Compound & Symmetry & Case & Functional & Remark & Volume [A^3/atom] & measured \\
\hline
fcc Co & - & - & PBE & doubtful & 10 & volume = 11.13 Å³/atom (diffraction) \\
tetragonal La2CoIn5Ga5 & I-4m2, #119 & -0.5% equibiaxial strain in (100) & PET-OMat-S (machine-learned potential) & - & 24 & - \\
cubic Ni2PdSn & F-43m, #216 & - & MACE-MPA-0 (machine-learned potential) & - & 14 & - \\
hexagonal YAlO3 & P63/mmc, #194 & +1.5% equibiaxial strain in (11-20) & PBE & - & 12 & unstrained YAlO3 (P63/mmc): volume = 12.34 Å³/atom (diffraction) \\
orthorhombic TiF2Br2 & Cmmm, #65 & - & PBE+D3(BJ) & - & 25 & - \\
tetragonal Ba2ZrSnO6 & P4/mmm, #123 & under uniaxial strain of -2% in the [001] direction & PET-OMat-S (machine-learned potential) & - & 15 & - \\
YSc4InN6 & C2/m & +1.6% biaxial strain in the (001) plane & r2SCAN & - & 13 & - \\
trigonal Mo2SSe3 & P-3m1, #164 & - & PBE+D3(BJ) & - & 19 & - \\
tetragonal CdSnS2 & P4/nmm, #129 & - & rev-vdW-DF2 & - & 30 & - \\
hexagonal WMoN2 & P63/mmc, #194 & +3% equibiaxial strain in (0001) & PET-MAD-S 1.6 (machine-learned potential) & - & 10 & - \\
monoclinic SnSi2O6 & C2, #5 & under uniaxial strain of +3% in the [100] direction & rigid-ion Morse (force field) & - & 15 & - \\
orthorhombic YAgSTe & Pmm2, #25 & - & SCAN & - & 26 & - \\